Calculated properties

Crystal; Symmetry; Case; Functional; Remark; Result; lab value
Sr2Sn2As3Cl3; No. 8; -0.75% biaxial strain parallel to (100); rev-vdW-DF2; -; "longest distance from Sr to its first shell of neighbours 3.294 Å; strain normal to the (100) plane 0.679 %"; -
PdFe; No. 221; -; AM05; not the ground state; magnetic moment 1.7 μB per atom; Fe0.5Pd0.5 (alloy, Fm-3m): saturation moment per atom 1.586 μB